Calculated properties

Q: What does r2SCAN+D3(BJ) give for monoclinic diantimony tetroxide (SbO2) (space group C2/m, No. 12)?
A: The D_calc is 5.827 g/cm3, the mean nearest-neighbour (NN) spacing is 1.841 angstrom, the a-axis length is 11.97 angstrom, the length of lattice vector b is 3.380 angstrom, the cell length c is 10.03 angstrom and the angle between the a and c axes of the conventional cell is 120.3 deg.
As measured, SbO2 (phase not stated) has a density of 6.64 g/cm³ (artificial, from specific gravity).

Task: estimate the HSE06 result for tetragonal FePdPtTa (space group I-4m2, No. 119) (remark: without LO-TO splitting).
Answer: top zone-centre optical mode 196 1/cm

Task: estimate the SG4 result for GaAlS2Se (space group Cm) (+0.5% biaxial strain in the (100) plane).
Answer: theoretical smallest direct gap 1.950 eV

Task: estimate the PBEsol result for cubic Li2NaP (space group Fm-3m, No. 225).
Answer: bulk elastic modulus 40 GPa

Task: estimate the HSE06 result for tetragonal AsIn4NPSb (space group I-4, No. 82) (remark: doubtful: the gap is so narrow that the bands may be inverted).
Answer: effective mass of electrons 0.03 m_0

Q: What does r²SCAN give for orthorhombic HgMgTe2 (space group Pmn21, No. 31)?
A: The cell volume per atom is 32.1 A^3/atom.

Q: What does RPA@r2SCAN give for cubic platinum diantimonide (PtSb2) (space group Fm-3m, No. 225)?
A: The formation energy is -0.24 eV per atom.
Measurements on PtSb2 (Pa-3) find a formation enthalpy of -159.6 kJ/mol (powder, high-temperature direct synthesis calorimetry).

Q: What does B3PW91 give for cubic Ca6FNPbSn (space group F-43m, No. 216)?
A: The theoretical electronic band gap is 1.00 eV.

Q: What does r²SCAN give for tetragonal AuCu3Pd2 (space group P4/mmm, No. 123)?
A: The softest optical mode frequency at q = 0 (negative if unstable) is 87.00 1/cm.

Q: What does PBEsol give for monoclinic Al3As3GaP (space group Cm, No. 8) (-1.5% biaxial strain parallel to (010), zero out-of-plane strain) (remark: without LO-TO splitting)?
A: The top zone-centre optical mode is 431 1/cm.

Q: What does r2SCAN+SOC give for InGa5B2Sb8 (space group R3m)?
A: The formation energy is 0.05 eV per atom.

Q: What does r²SCAN give for monoclinic Cu2GeS3SeZn (space group Cm, No. 8)?
A: The mean bond length at the Se site for 4-fold coordination is 2.417 angstrom and the mean bond length at the S site for 4-fold coordination is 2.294 angstrom.

Q: What does MS2 give for BaMgAl3 (space group F222)?
A: The near-Fermi-level density of states (DOS, window half-width ≈ 0.4 eV) is 0.332 states/eV per atom.

Q: What does HSEsol give for orthorhombic HfO4Sn (space group Pmn21, No. 31)?
A: The theoretical electronic band gap is 2.74 eV.

Task: estimate the HSE06 result for W3Ti (space group Pmm2).
Answer: formation energy 0.11 eV per atom

Q: What does vdW-DF3-opt1 give for tetragonal TeV2 (space group P4/nmm, No. 129)?
A: The near-Fermi-level density of states (DOS, window half-width ≈ 0.2 eV) is 0.851 states/eV per atom.